Calculated properties

DFT-PBEsol run on NbRu3(100) slab (I4/mmm), 3.8 Å thick film finished: work function = 4.29 eV
DFT-HSE06 run on BaPdAg (P-6m2), Cd at the Ag position, 1-in-12 replacement finished: substitution energy = -0.36 eV
DFT-r2SCAN run on Al2S2Se (I41md) finished: volume = 24.5 Å³/atom
DFT-HSE06 run on K2Li2ThS4 (C2/m) finished: computed widest gap near the Fermi level = 3.533 eV, computed gap between filled and empty levels = 3.533 eV
DFT-PBEsol run on CdHgSSe (Pm), Zn at the Cd position (site 1 of 2), 1-in-8 replacement (remark: doubtful: it includes the strain energy of another functional's geometry) finished: substitution energy = -0.20 eV
DFT (LDA) run on Hf3Zr2S8Te2 (P-3m1) finished: density of states within about 0.4 eV of the Fermi level = 0.221 states/eV per atom
DFT (LDA) run on Cs2Se(010) slab (Fdd2), 14.4 Å thick film (remark: doubtful: it includes the strain energy of another functional's geometry) finished: surface energy = 0.13 J/m2
HSEsol run on Ti2TaAlC2 (P-3m1), Cd at the Al position, 25% Cd-doped finished: density of states within about 0.4 eV of the Fermi level = 0.296 states/eV per atom
DFT-r2SCAN run on LaCoNiP2 (I-4m2) finished: volume = 16.1 Å³/atom
DFT-PBEsol run on V, (111)-oriented film, approx. thickness 8 Å, Ti instead of the outermost V finished: mean distance to the nearest neighbour = 2.482 Å, height between the outermost atoms = 6.812 Å, distance from a replaced site to the nearest atom of the rest of the film = 2.549 Å
MACE-MPA-0 (machine-learned potential) run on NbMo3S4Se4 (Pmm2), Te at the Se position (next to 3 Mo), 1-in-8 replacement (remark: doubtful: it includes the strain energy of another functional's geometry) finished: substitution energy = 0.68 eV
optB86b-vdW run on GaAl2N2As (P1) finished: density of states within about 0.4 eV of the Fermi level = 0.062 states/eV per atom
PBEsol+DMFT run on CrRhAs(10-10) slab (P-62m), 16.6 Å thick film (remark: not the ground state) finished: largest lasting moment of a d shell in the paramagnet = 4.244 μB, largest instantaneous moment of a d shell = 4.345 μB
MACE-MPA-0 (machine-learned potential) run on Fe12Pd3Pt (Im-3m) finished: bulk modulus = 146 GPa
DFT-PBEsol run on Ti2Pt2In(100) slab (P4/mbm), 7.4 Å thick film finished: work function = 4.23 eV
rev-vdW-DF2 run on TiSn3S7Se (Pm), sheet, 1 layer finished: energy of formation = -0.61 eV/atom
r2SCAN+D3(BJ) run on Sc2BiSbTe6 (P1), Ti substituting for Sc (site 2 of 2), 1 in 6 finished: net spin moment of the cell = 1 μB, largest spin moment on one atom = 0.940 μB
DFT-HSE06 run on Au3Cu2Ge (P4/mmm) (remark: doubtful: it includes the strain energy of another functional's geometry) finished: energy of formation = 0.02 eV/atom
DFT-r2SCAN run on TiPdNiGa(110) slab (F-43m), 8.5 Å thick film finished: surface energy = 1.62 J/m2
DFT-HSE06 run on ScOI, sheet finished: electron affinity = 3.26 eV
DFT-r2SCAN run on Ni8In2Bi (P4/mmm), Co at the Ni position (site 2 of 3), 1-in-32 replacement finished: density of states within about 0.4 eV of the Fermi level = 0.746 states/eV per atom, spin polarisation near the Fermi level = -24.58 %, net spin moment of the cell = 5.039 μB
DFT-PBEsol run on TlGaSe2 (I4/mcm) finished: volume = 25.2 Å³/atom; vs expt.: volume = 26.01 Å³/atom (diffraction)
r2SCAN+rVV10 run on BaPdIn (C2/m) finished: volume = 28.5 Å³/atom
DFT-r2SCAN run on gamma-TiAl (P4/mmm), Sn at the Ti position, 1-in-16 replacement finished: lattice constant a = 2.822 Å, lattice constant c = 4.085 Å, mean distance from the doped site to its 12 nearest neighbours = 2.876 Å, change in volume per atom = 1.298 %
DD-RSH-CAM run on 15R-SiC (R3m), Cd at the Si position (site 5 of 5), 1-in-35 replacement finished: net spin moment of the cell = 2 μB
DFT-r2SCAN run on MoPt6Ni5(001) slab (Immm), 5.7 Å thick film (remark: doubtful) finished: surface energy = 2.23 J/m2
DFT-PBEsol run on ZnBi2F8 (C2/m), (010) surface, 3.7 Å film finished: electron affinity = 3.52 eV
r2SCAN+D3(BJ) run on HfZr2TaSe8 (C2/m), neutral Se vacancy (site 2 of 4), 24-atom cell finished: mean outward shift of the defect site's first shell of neighbours = 0.015 Å, largest shift of a host atom = 0.021 Å
r2SCAN-L run on Cu2C3S3 (P-1), Pt substituting for S (site 2 of 3), 1 in 12 finished: density of states within about 0.4 eV of the Fermi level = 0.258 states/eV per atom
DFT-HSE06 run on Ti10NiSnSb4 (C2), neutral antisite Ni on the Ti sublattice (15-fold site), supercell size: 32 atoms, reference: pure elements (remark: doubtful: it includes the strain energy of another functional's geometry) finished: defect formation energy = 1.11 eV
DFT-PBEsol run on HfZr4N(110) slab (P-1), 3.7 Å thick film finished: work function = 3.53 eV
DFT-r2SCAN run on MoMnNi14 (P4/mmm), Co at the Ni position (site 1 of 5), 1-in-28 replacement finished: substitution energy = -0.15 eV